Computed values

BaAg2ZnPb (Imm2) / HSE / theoretical E$_g$: 0.00 eV
SrPbSCl2 (P2/m), on the lattice of SrCaSCl2 / r²SCAN / theoretical E$_g$: 2.65 eV
NbW3S7Te (P3m1) / GFN1-xTB (tight binding) / theoretical E$_g$: 0.00 eV
ZnAuNi$_2$ (I4/mmm), -2.25% (001) biaxial strain / HSE / theoretical E$_g$: 0.00 eV
lead hafnate (PbHfO$_3$) (P6$_3$/mmc) / HSE / theoretical E$_g$: 4.15 eV; vs measured: PbHfO3 (perovskite, Pbam): band gap 3.4 eV (optical measurement)
Mn2C (Pnnm), spins up-up-down-down / HSE / theoretical E$_g$: 0.00 eV
PbCoRuO$_6$ (P312), [0001] axis strained uniaxially by -1.5% / r²SCAN / theoretical E$_g$: 0.00 eV
InLiCs$_2$Cl$_6$ (Fm$\bar{3}$m), in the unit cell of Cs$_2$LiFeCl$_6$ / evGW@r2SCAN / theoretical E$_g$: 6.33 eV
GaFe$_5$ (P4/mmm) / PBEsol+DMFT / theoretical E$_g$: 0.00 eV
Ir$_3$Si$_2$ (P$\bar{3}$m1), (0001)-plane biaxial strain: +2%, cell clamped out of plane / LDA (VWN) / theoretical E$_g$: 0.00 eV
KSeO$_4$ (P$\bar{1}$), [100] axis strained uniaxially by +1.5% / HSE / theoretical E$_g$: 5.70 eV
TaLaN$_2$O (Fmmm) / HSE / theoretical E$_g$: 1.64 eV; vs measured: TaLaN2O (phase not stated): optical gap 2.0 eV (powder, diffuse reflectance onset)
Pb3SnTe4 (C2/m), +0.5% biaxial strain in the (001) plane / TASK / theoretical E$_g$: 1.33 eV
Na$_9$NTe$_3$ (Pm$\bar{3}$m) / HSE / theoretical E$_g$: 1.56 eV
CoV (Pm$\bar{3}$m), [111] axis strained uniaxially by -1.5% / HSE03 / theoretical E$_g$: 0.00 eV
L12 Cu$_3$Ag (Pm$\bar{3}$m) / HSE12s / theoretical E$_g$: 0.00 eV
zinc-blende tungsten carbide / HSE / theoretical E$_g$: 0.00 eV; vs measured: WC (P-6m2): band gap 0 eV (a metal, no gap)
AlSnIr$_2$Fe$_2$Ti$_2$ (P$\bar{4}$m2), [110] axis strained uniaxially by -1% / HISS / theoretical E$_g$: 0.00 eV
MnPd5 (Amm2), +1.5% uniaxial strain along [100], other dimensions held / HSE / theoretical E$_g$: 0.00 eV
Ag2BaNb2O7 (I4/mmm) / r2SCANh / theoretical E$_g$: 2.38 eV
Al$_6$Se$_5$S (P3m1), (0001)-plane biaxial strain: +3%, cell clamped out of plane / EV93 / theoretical E$_g$: 1.66 eV
CCl$_3$F$_3$Ge (C2/m), [100] axis strained uniaxially by +3% / HSE06+D3 / theoretical E$_g$: 6.48 eV
Rh$_3$Mn$_2$Ge (P6$_3$/mmc), in the unit cell of Mn$_2$Co$_3$Ge / HSE / theoretical E$_g$: 0.00 eV
wolframite-type scandium tantalate, [010] axis strained uniaxially by -1.2% / SCAN / theoretical E$_g$: 4.57 eV
BiSc$_4$Se$_3$ (Pmmm), [010] axis strained by +2.4%, remaining dimensions unchanged / HSE / theoretical E$_g$: 0.00 eV
Ni$_2$Cu$_4$Pd (P$\bar{1}$) / GGA-PBEsol / theoretical E$_g$: 0.00 eV
ZnCuBaGe$_2$ (I$\bar{4}$m2) / HSE / theoretical E$_g$: 0.00 eV
Zn$_4$FeSc$_2$Ge$_2$ (I4/mmm), NM calculation / DFT-LDA / theoretical E$_g$: 0.00 eV
CaB2O4 (Cccm) / HSE / theoretical E$_g$: 7.45 eV
Hg$_2$KCl$_5$ (Immm) / HSE / theoretical E$_g$: 2.43 eV
Al$_3$GaIn$_3$P$_7$ (R3m), +2% (0001) biaxial strain / r²SCAN / theoretical E$_g$: 1.32 eV
Ga6AsSb5 (R3) / MS0 / theoretical E$_g$: 0.00 eV